First-principles data

We ran DFT-PBEsol on V2Al5 (space group P4/mbm) (-1% uniaxial strain along [100]) and found that its c-axis lattice parameter is 2.699 Å, its ρ is 3.657 g/cm3, its average nearest-neighbor distance ⟨d_NN⟩ is 2.656 Å, its distance from aluminum to the closest atom in its first coordination shell is 2.637 Å, its longest center-to-vertex distance in the Al coordination polyhedron is 2.919 Å and its mean ε_trans is 0.181 %.
When dilithium oxide (space group Fm3̄m, No. 225) is calculated with PET-OMAD-S (machine-learned potential), the incompressibility is 79 GPa. Measurements on Li2O (Fm-3m) find a bulk modulus of 82 GPa (300 K, from elastic constants by inelastic neutron scattering).
We ran DFT (LDA) on a sheet of Ta3S5Te (+1% biaxial strain in its plane) (remark: doubtful) and found that its work function Φ is 5.4 eV.
When Ruddlesden-Popper Sr2TiO4 (space group I4/mmm) (+1% uniaxial strain along [100]) is calculated with DFT-r2SCAN, the calculated VBM–CBM gap is 2.4 eV. As measured, unstrained Sr2TiO4 (I4/mmm) has a band gap of 3.25 eV (powder, photoelectrochemical photocurrent spectrum).
When the potassium indium tantalum chloride K₄InTaCl₁₂ (space group R3̄m, No. 166) is calculated with PW91, the calculated VBM–CBM gap is 1.7 eV.
When the lanthanum scandium aluminum oxide LaScAl₂O₆ (space group Imm2, No. 44) is calculated with DFT-PBEsol, the volume per atom is 10 Å³/atom.
When Ag₂PdSn intermetallic (space group Pm, No. 6) (-3% uniaxial strain along [001]) is calculated with DFT-PBEsol, the volume per atom is 17 Å³/atom.
When hafnium germanate (space group Cmmm, No. 65) is calculated with DFT-PBE, the calculated VBM–CBM gap is 1.5 eV.
We ran DFT (LDA) on gamma-nickel and found that its elastic Debye temperature θ_D is 527.4 K. As measured, it has a Debye temperature of 450 K (calorimetric, low-temperature limit).
We ran DFT (LDA) on the indium aluminum phosphide In₂AlP₃ (space group I4̄m2, No. 119) (remark: doubtful: it includes the strain energy of another functional's geometry) and found that its enthalpy of formation is -0.3 eV per atom.
When a sheet of Cr₃InO₄Cl₄ (+0.75% biaxial strain in its plane) is calculated with DFT-PBE (remark: doubtful), the ionisation energy is 5.8 eV.
When MnFe₂Pt₃ intermetallic (space group P2/m, No. 10) is calculated with DFT-PBEsol (remark: doubtful: it includes the strain energy of another functional's geometry), the enthalpy of formation is -0.2 eV per atom.
We ran PET-OMat-S (machine-learned potential) on MgIn2S2Se2 (space group C2) and found that its enthalpy of formation is -0.8 eV per atom.
When Li6CdO4 (space group P42/nmc) (on the lattice of Li6ZnO4) is calculated with PBEsol+U, the calculated E_g (direct) is 3.152 eV.
When HfZrSrBaO₆ (space group Pmmm, No. 47) is calculated with DFT-PBEsol, the ρ is 6.893 g/cm3, the average nearest-neighbor distance ⟨d_NN⟩ is 2.236 Å, the a-axis length is 4.142 Å, the b is 5.860 Å, the c-axis lattice parameter is 5.863 Å and the mean Hf-site bond distance (CN = 6) is 2.065 Å.
We ran DFT-PBE on the mercury bismuth oxide HgBi₂O₆ (space group P4₂/mnm, No. 136) (remark: doubtful) and found that its density of states within about 0.4 eV of the Fermi energy is 0.247 states/eV per atom.
When Ruddlesden-Popper ZrSr₂O₄ (space group I4/mmm, No. 139) (+2.4% biaxial strain in the (001) plane) is calculated with RPBE, the volume per atom is 17 Å³/atom.
We ran DFT-HSE06 on tin(IV) oxide (space group C2/c, No. 15) and found that its calculated E_g (direct) is 2.599 eV. In experiments on SnO2 (rutile, P42/mnm), the band gap is 3.7 eV (0 K).
We ran DFT-PBE on YTiO3 (space group Pm-3m) and found that its density of states within about 0.2 eV of the Fermi energy is 0.394 states/eV per atom and its relative energy E_rel (reference: R3̄c structure) is 188.8 meV per atom.
When AuCuCl2 (space group P4/mmm) is calculated with DFT-PBE (remark: doubtful), the calculated VBM–CBM gap is 0.3 eV.
When PbSiSb₂ (space group P3m1, No. 156) is calculated with PET-MAD-S 1.6 (machine-learned potential), the lowest optical phonon frequency at Γ (imaginary shown as negative) is 29.29 cm⁻¹.
When the hafnium chromium nitride HfCrN₂ (space group Pmm2, No. 25) is calculated with DFT-PBE, the enthalpy of formation is -0.9 eV per atom.
When GaAl2 (space group I4/mmm) is calculated with LAK, the density of states within about 0.2 eV of the Fermi energy is 0.362 states/eV per atom.
When Nb₃CO₂ (space group P3̄m1, No. 164) is calculated with DFT-PBE (remark: doubtful: it includes the strain energy of another functional's geometry), the enthalpy of formation is -1.2 eV per atom.
We ran DFT-PBEsol on LaAg₂ intermetallic (space group P6/mmm, No. 191) and found that its volume per atom is 23 Å³/atom.
When the lanthanum iron aluminum oxide La₂FeAlO₆ (space group P4/mmm, No. 123) (at 3 GPa) is calculated with TPSS (remark: doubtful), the highest spin moment of any atom is 2.073 μ_B.
We ran PET-OMAD-S (machine-learned potential) on Ga₃AlSbP₃ (space group R3m, No. 160) (remark: without LO-TO splitting) and found that its highest phonon wavenumber at q = 0 (without LO–TO splitting) is 398 cm⁻¹.
When magnesium titanium trioxide (space group I4/mcm, No. 140) is calculated with DFT-PBEsol (remark: doubtful), the average electron effective mass is 0.76 mₑ.
We ran rSCAN on zinc-blende mercury(II) telluride and found that its volume per atom is 36 Å³/atom. When it is measured, the volume is 33.50 Å³/atom (diffraction).
When AlGaNSb (space group P3m1, No. 156) is calculated with r2SCAN+rVV10, the enthalpy of formation is 0.0 eV per atom.
We ran DFT-PBEsol on Ba2NbSnO6 (space group I4/m) and found that its volume per atom is 15 Å³/atom.
When ordered MnS₀.₅Se₀.₅ (space group P6̄m2, No. 187) (at 5 GPa) is calculated with DFT-PBEsol, the a-axis length is 3.337 Å, the c-axis lattice parameter is 5.812 Å, the ρ is 6.546 g/cm3, the average nearest-neighbor distance ⟨d_NN⟩ is 2.378 Å, the distance from manganese to the closest atom in its first coordination shell is 2.342 Å and the longest center-to-vertex distance in the Mn coordination polyhedron is 2.663 Å.